- zirconium disulfide (P4<sub>2</sub>/nmc): DFT-r2SCAN computed band-gap energy 1.16 eV [measured: ZrS2 (1T octahedral layered, P-3m1): band gap = 1.68 eV]
- SbSe (P6<sub>3</sub>/mmc): PBE+rVV10L computed band-gap energy 0.00 eV
- GaAl<sub>3</sub>O<sub>6</sub> (Cm): DFT-PBEsol computed band-gap energy 3.37 eV [measured: GaAl3O6 (alloy, R-3c): band gap = 7.88 eV (film, XPS energy-loss onset)]
- CdZnSe2 (Pmc21): HSE06@PBE computed band-gap energy 1.62 eV [measured: CdZnSe2 (alloy, F-43m): band gap = 2.1 eV (experimental value quoted from Adachi's 2009 compilation)]